Computed values

Compound & Symmetry & System & Theory & Result & observed \\
\hline
stannite-type SnZnCu$_2$S$_4$ & - & Cr incorporated on the Zn sublattice, on 1 of 5 sublattice sites & DFT (r2SCAN) & lattice parameter a 5.444 angstrom; c-axis lattice parameter 10.74 angstrom; average bond length at the dopant site (4 nearest neighbors) 2.380 angstrom; volume change per atom 0.388 % & - \\
cesium thallium iodide (CsTlI4) & P21/c, #14 & - & DFT (r2SCAN) & lattice parameter a 7.466 angstrom; b-axis lattice constant 19.05 angstrom; c-axis lattice parameter 8.671 angstrom; conventional unit-cell parameter β 105.3 ° & - \\
Ti2C & I41/amd & Si substituting for C, 1 in 8 & DFT (r2SCAN) & lattice parameter a 6.169 angstrom; c-axis lattice parameter 8.823 angstrom; average bond length at the dopant site (6 nearest neighbors) 2.368 angstrom; volume change per atom 4.806 % & - \\
Nb2MoNi & P4/mmm & Ti substituting for Nb, 1 in 16 & DFT (r2SCAN) & lattice parameter a 3.212 angstrom; c-axis lattice parameter 6.009 angstrom; average bond length at the dopant site (14 nearest neighbors) 2.842 angstrom; volume change per atom -0.265 % & - \\
AgSeO3 & P-1, #2 & - & rev-vdW-DF2 & lattice parameter a 3.781 angstrom; b-axis lattice constant 5.847 angstrom; c-axis lattice parameter 7.825 angstrom; crystal density 4.829 g/cm3; average distance from each atom to its closest neighbor 1.826 angstrom; avg. interlayer spacing 7.326 angstrom & - \\
Pd$_9$Ca$_3$B$_2$Ge & P$\bar{3}$m1, no. 164 & - & DFT (r2SCAN) & lattice parameter a 5.801 angstrom; c-axis lattice parameter 8.755 angstrom & - \\
AlNb$_2$C MAX phase & - & Mg incorporated on the Al sublattice, 25% Mg-doped & DFT (r2SCAN) & lattice parameter a 3.119 angstrom; c-axis lattice parameter 14.19 angstrom; average bond length at the dopant site (12 nearest neighbors) 3.117 angstrom; volume change per atom 2.760 % & - \\
CuAl3P2Se2 & P-4m2 & S substituting for P, 1 in 8 & DFT (r2SCAN) & lattice parameter a 3.896 angstrom; c-axis lattice parameter 11.05 angstrom; average bond length at the dopant site (4 nearest neighbors) 2.434 angstrom; volume change per atom -0.436 % & - \\
K4GaBr5 & I4 & - & hybrid DFT (HSE06) & lattice parameter a 10.45 angstrom; c-axis lattice parameter 6.642 angstrom & - \\
SnCuPd$_2$ & Pmmm, no. 47 & - & DFT (r2SCAN) & lattice parameter a 3.959 angstrom; b-axis lattice constant 7.860 angstrom; c-axis lattice parameter 7.918 angstrom; crystal density 10.65 g/cm3; average distance from each atom to its closest neighbor 2.742 angstrom; mean separation ⟨d⟩ between palladium and its 12 closest neighbors 2.804 angstrom & a = 3.94 Å (X-ray powder diffraction, on the paper's own axes), density = 11.1 g/cm³ (cabriite, directly measured, natural mineral) \\
PtHfSi & Pnma, no. 62 & Bi incorporated on the Hf sublattice, on 1 of 8 sublattice sites & DFT (r2SCAN) & lattice parameter a 6.605 angstrom; b-axis lattice constant 3.946 angstrom; c-axis lattice parameter 7.571 angstrom; average bond length at the dopant site (15 nearest neighbors) 3.116 angstrom; volume change per atom 2.764 % & - \\
UY$_6$O$_{12}$ & R$\bar{3}$, no. 148 & N incorporated on the O sublattice (4-fold site), on 1 of 24 sublattice sites & DFT (PBEsol) & lattice parameter a 9.882 angstrom; c-axis lattice parameter 9.323 angstrom; average bond length at the dopant site (4 nearest neighbors) 2.286 angstrom; volume change per atom 0.253 % & - \\
SnPd$_2$Ba$_5$ & Fmmm, no. 69 & K incorporated on the Ba sublattice (site 3 of 3), on 1 of 20 sublattice sites & DFT (PBEsol) & lattice parameter a 12.08 angstrom; b-axis lattice constant 12.04 angstrom; c-axis lattice parameter 15.72 angstrom; average bond length at the dopant site (3 nearest neighbors) 3.508 angstrom; volume change per atom -0.298 % & - \\
HfWCr4 & F-43m & Cu substituting for Cr, 1 in 16 & DFT (r2SCAN) & lattice parameter a 6.905 angstrom; average bond length at the dopant site (6 nearest neighbors) 2.511 angstrom; volume change per atom 0.007 % & - \\
fluorite-type Sn$_2$Pt & - & Fe incorporated on the Pt sublattice, on 1 of 8 sublattice sites & DFT (r2SCAN) & lattice parameter a 6.426 angstrom; average bond length at the dopant site (8 nearest neighbors) 2.687 angstrom; volume change per atom -2.495 % & - \\
ordered Cu$_2$Te$_{0.5}$Se$_{2.5}$ & Pmmn, no. 59 & P incorporated on the Se sublattice (next to 4 Cu), on 1 of 20 sublattice sites & DFT (r2SCAN) & lattice parameter a 7.554 angstrom; b-axis lattice constant 8.299 angstrom; c-axis lattice parameter 6.595 angstrom; average bond length at the dopant site (4 nearest neighbors) 2.250 angstrom; volume change per atom -1.401 % & - \\